Q: What does B3LYP give for half-Heusler LiCdP?
A: The lattice constant a is 6.176 Å.
Experimentally, it has a = 6.096 Å (MgAgAs type).

Task: estimate the PBE+D3 result for Ta2NiS5 (space group Cmcm).
Answer: formation energy -0.96 eV/atom

Task: estimate the DFT (PBEsol) result for wurtzite CdS (space group P63mc) (on the r2SCAN+rVV10 structure) (remark: on the structure from r²SCAN+rVV10).
Answer: electronic permittivity 6.29
When CdS (P63mc) is measured, the electronic permittivity is 5.32.

Task: estimate the vdW-DF2 result for Cr2GeC MAX phase (space group P63/mmc).
Answer: formation energy 0.11 eV/atom

Q: What does PBE0 give for AsSeI (space group P21/c) (remark: it relaxed far from the starting structure)?
A: The theoretical least direct gap is 3.31 eV.

Task: estimate the RPBE result for chalcopyrite copper gallium sulfide.
Answer: isotropic shear modulus 34.5 GPa, isotropic Young's modulus 88.1 GPa, isotropic Poisson's ratio 0.278, elastic constant C11 94.5 GPa, elastic constant C12 51.0 GPa and elastic constant C13 52.1 GPa

Task: estimate the vdW-DF2 result for 1T-titanium disulfide.
Answer: theoretical band gap 0.22 eV
When TiS2 (P-3m1) is measured, the band gap is 0.3 eV (give or take 0.1, an indirect gap, at an unstated temperature, by angle-resolved photoemission, on a nearly stoichiometric sample).

Task: estimate the rev-vdW-DF2 result for K2CrO4 (space group Pnma).
Answer: formation energy -2.17 eV/atom
Experimentally, K2CrO4 (Pnma) has a formation enthalpy of -1383 kJ/mol (orthorhombic, 298 K).

Q: What does AM05 give for PbTaSe2 (space group P-6m2, no. 187)?
A: The formation energy is -0.67 eV/atom.

Q: What does DFT (PBE) give for orthorhombic iron diselenide?
A: The lattice constant a is 4.803 Å, the lattice constant b is 5.778 Å and the lattice constant c is 3.599 Å.
Experiment gives FeSe2 (Pnnm) a = 4.788, b = 5.778, c = 3.582 Å (198 K, diffraction, on the paper's own axes).

Task: estimate the r²SCAN+D4 result for chromium(II) sulfide (CrS) (space group C2/c, no. 15) (remark: in its own antiferromagnetic order).
Answer: magnetic moment 0.00 μB/atom

Task: estimate the DFT (PBE) result for helvite (Be3Mn4Si3O12S).
Answer: bulk modulus 111 GPa
When it is measured, the bulk modulus is 111 GPa (helvite, single crystal, single-crystal compression).

Task: estimate the RPBE result for Ba2GaSe4 (space group P21/c, no. 14).
Answer: lattice constant a 13.573 Å, lattice constant b 6.625 Å, lattice constant c 21.509 Å and cell angle β 104.21 degrees
When it is measured, a = 13.239, b = 6.431, c = 20.643 Å (single crystal, single-crystal X-ray diffraction, on the paper's own axes).

Task: estimate the r²SCANh result for spinel CdCr2S4 (space group Fd-3m).
Answer: theoretical band gap 2.02 eV
Measurements on it find an optical gap of 1.6 eV (spinel, 300 K, approximate).

Task: estimate the PET-MAD (a learned potential that was trained on r²SCAN), at its own relaxed structure and not DFT's result for CaNb2O6 (space group Pbcn).
Answer: formation energy -3.13 eV/atom
When it is measured, the formation enthalpy is -2675.2 kJ/mol (298 K).

Q: What does r²SCAN+rVV10 give for CsDyCdSe3 (space group Cmcm)?
A: The lattice constant a is 4.239 Å, the lattice constant b is 15.825 Å and the lattice constant c is 11.058 Å.
Experiment gives it a = 4.242, b = 15.827, c = 11.083 Å (153 K, diffraction, on the paper's own axes).